hexagonal dizirconium silicide (P-62m) was studied in DFT-LDA, where its volume equals 18.8 Å³ per atom. Measurements on Zr2Si (I4/mcm) find a volume of 19.29 Å³/atom (diffraction).

A (110) slab of tetragonal Rh2AgSi (P4/mmm) (film thickness 8.1 Å) was studied in LDA (VWN) (remark: doubtful: it includes the strain energy of another functional's geometry), where its surface energy equals 2.04 J/m².

Within CAM-B3LYP, wurtzite zinc telluride is found to have a calculated widest gap near the Fermi level of 4.744 eV and a calculated gap between filled and empty levels of 4.744 eV. When ZnTe (P63mc) is measured, the band gap is 2.3 eV (nanostructure, micro-photoluminescence of single nanowires at room temperature).

monoclinic Hf2SeS3 (Pm) was studied in rVV10, where its energy of formation equals -1.59 eV per atom.

A Br dopant on an O site (BrO) (6-fold site) in antiferrodistortive STO (sublattice concentration 1/24) was studied in HSE06 hybrid DFT, where its calculated widest gap near the Fermi level equals 3.098 eV and its calculated gap between filled and empty levels equals 0.000 eV. Experiment gives undoped SrTiO3 (perovskite, I4/mcm) a band gap of 3.26 eV (single crystal, 3 K, optical absorption).

Within DFT (PBEsol), tetragonal In2PSb (I-42d) is found to have an energy of formation of -0.12 eV per atom.

Within WC, a Cd dopant on an In site (CdIn) (site 1 of 2) in tetragonal CrAu12In3 (P4/mmm) (sublattice concentration 1/6) (remark: doubtful: it includes the strain energy of another functional's geometry) is found to have a substitution energy of -0.15 eV.

Within HISS, monoclinic Ga2BP3 (Cm) is found to have a mean electron mass of 0.30 electron masses.

A (010) slab of monoclinic Pb3SnS4 (C2/m) (film thickness 10.4 Å) was studied in r2SCAN meta-GGA, where its surface energy equals 0.48 J/m².

triclinic In7HgP4As4 (P1) (distant dopant pair) was studied in MACE-MPA-0+D3(BJ) (machine-learned potential) (remark: doubtful: the cell, or its vacuum, may be too small for this result), where its interaction energy of the pair (negative for attraction) equals 0.183 eV.

PtPd8As2 (C2/m) was studied in MACE-MPA-0 (machine-learned potential), where its bulk modulus equals 146 GPa.

Within PET-MAD-S 1.6 (machine-learned potential), neutral La on the Ag site (LaAg) in tetragonal La2RhAgBi4 (P-4m2) (relative to the pure elements, supercell of 32 atoms) (remark: doubtful: the cell's symmetry or starting geometry may have kept it from a lower structure) is found to have a defect formation energy of -0.64 eV.